tetragonal Mn$_{2}$AlZn (No. 123) was studied in DFT (r2SCAN) (remark: doubtful: the k-mesh, or the interpolation on it, may be too coarse), where its lattice constant a equals 2.721 Å.
Within DFT (r2SCAN), triclinic In$_{4}$Al$_{3}$P$_{3}$As$_{4}$ (No. 1) is found to have a lattice constant a of 4.124 Å, a lattice constant b of 4.124 Å and a lattice constant c of 23.75 Å.
Mo substituting for Fe in FeAuZn (P4/nmm) (1 in 8) was studied in DFT (r2SCAN), where its lattice constant a equals 3.073 Å, its lattice constant c equals 9.306 Å, its mean distance from the doped site to its 9 nearest neighbours equals 2.611 Å and its change in volume per atom equals 1.596 %.
Within DFT-PBEsol, TiMnRhGe (F-43m) is found to have a lattice constant a of 5.910 Å, a density of 8.954 g/cm³, a mean distance to the nearest neighbour of 2.559 Å and a shortest distance between two atoms of 2.559 Å.
full-Heusler FeCo$_{2}$Ge was studied in DFT (r2SCAN), where its lattice constant a equals 5.702 Å. When FeCo2Ge (Fm-3m) is measured, a = 5.751 Å (polycrystal, XRD).
cubic Cu$_{4}$InSb (No. 216) was studied in DFT (r2SCAN), where its lattice constant a equals 7.155 Å.
Within r²SCAN+D3(BJ), 1T-ZrTe$_{2}$ (No. 164) is found to have a lattice constant a of 3.977 Å and a lattice constant c of 6.724 Å. In the lab, ZrTe2 (P-3m1) shows a = 3.956, c = 6.657 Å.
Within DFT-PBEsol, In on the Zn site (InZn) (site 3 of 3) in orthorhombic Zn$_{3}$S$_{2}$Se (No. 36) (x_In = 16.7%) is found to have a lattice constant a of 3.900 Å, a lattice constant b of 20.54 Å, a lattice constant c of 6.500 Å, a mean distance from the doped site to its 4 nearest neighbours of 2.643 Å and a change in volume per atom of 7.278 %.
Ga on the Pt site (GaPt) in rhombohedral Sr$_{4}$Pt$_{2}$Au (No. 166) (x_Ga = 25%) was studied in DFT (r2SCAN), where its lattice constant a equals 5.299 Å, its lattice constant c equals 25.93 Å, its mean distance from the doped site to its 8 nearest neighbours equals 3.306 Å and its change in volume per atom equals 2.906 %.
tetragonal VPt$_{2}$Pd (No. 123) was studied in DFT (r2SCAN), where its lattice constant a equals 3.896 Å and its lattice constant c equals 3.875 Å.
hexagonal Ti$_{4}$AlGeC$_{2}$ (No. 187) was studied in DFT (r2SCAN), where its lattice constant a equals 3.072 Å and its lattice constant c equals 13.32 Å.
Within hybrid DFT (HSE06), La on the Y site (LaY) in rhombohedral Y$_{6}$MoO$_{12}$ (No. 148) (x_La = 5.56%) is found to have a lattice constant a of 9.761 Å, a lattice constant c of 9.343 Å, a mean distance from the doped site to its 7 nearest neighbours of 2.441 Å and a change in volume per atom of 1.103 %.
In on the Sr site (InSr) in rock salt SrO (on 1 of 16 sublattice sites) was studied in DFT (r2SCAN), where its lattice constant a equals 5.157 Å, its mean distance from the doped site to its 6 nearest neighbours equals 2.584 Å and its change in volume per atom equals -0.716 %.
Zr substituting for Mg in wolframite-type MgMoO4 (P2/c) (1 in 4) was studied in DFT (r2SCAN), where its lattice constant a equals 4.757 Å, its lattice constant b equals 5.672 Å, its lattice constant c equals 4.964 Å, its mean distance from the doped site to its 6 nearest neighbours equals 2.111 Å and its change in volume per atom equals 2.484 %.
Zn substituting for Sn in A15 Nb3Sn (Pm-3n) (1 in 8) was studied in DFT (r2SCAN), where its lattice constant a equals 5.284 Å, its mean distance from the doped site to its 12 nearest neighbours equals 2.894 Å and its change in volume per atom equals -1.018 %.
Within DFT (r2SCAN), Mn on the Ni site (MnNi) in L12 PtNi$_{3}$ (on 1 of 24 sublattice sites) is found to have a lattice constant a of 3.632 Å, a mean distance from the doped site to its 12 nearest neighbours of 2.587 Å and a change in volume per atom of 0.752 %.